Simulation summary

1. LaNiSiN [P4/nmm], (100)-oriented surface, t_film = 7.6 Å: r2SCAN near-Fermi-level density of states (DOS, window half-width ≈ 0.2 eV) 0.538 states/eV per atom
2. SrLa2SnO6 [P21/c], (001) surface, 12.0 Å film: LDA (remark: doubtful: it includes the strain energy of another functional's geometry) surface formation energy 1.0 J m⁻²
3. Sn2SiGe3 [P1], Bi at the Ge position (site 3 of 6), 1-in-12 replacement: PBEsol (remark: doubtful) ΔE_sub 0.8 eV
4. α-SnSe: rev-vdW-DF2 cell length a 11.66 Å, b 4.205 Å, lattice constant c 4.431 Å, mass per unit volume 6.042 g/cc, mean distance to the closest neighbouring atom 2.775 Å, average bond length from Sn to its 3 closest atoms 2.817 Å [lab value: a = 11.497, b = 4.151, c = 4.452 Å (powder XRD, on the paper's own axes), density = 6.18 g/cm³ (orthorhombic distorted rock salt, 300 K)]
5. Sn2ZrF8 [C2/m]: SevenNet-0 (machine-learned potential) (remark: doubtful: it includes the strain energy of another functional's geometry) formation energy from the elements -2.9 eV/atom
6. Sr2Rh, film, in (111) orientation,, thickness of about 8 Å, with substitution of the outermost Sr by Na: WC E_vac − E_CBM 2.6 eV
7. Pt3Ni4Ge4 [P3m1], Fe substituting for Pt (14-fold site), 1 in 9: r2SCAN cell length a 3.951 Å, lattice constant c 11.41 Å, average nearest-neighbor distance at the 14-coordinate dopant site 2.681 Å, ΔV_atom/V_atom -0.872 %
8. Bi2Sb2Se3Te3 [P2/m], 2D sheet, N = 2 layers: LDA cleavage energy Ecl 0.3 J m⁻²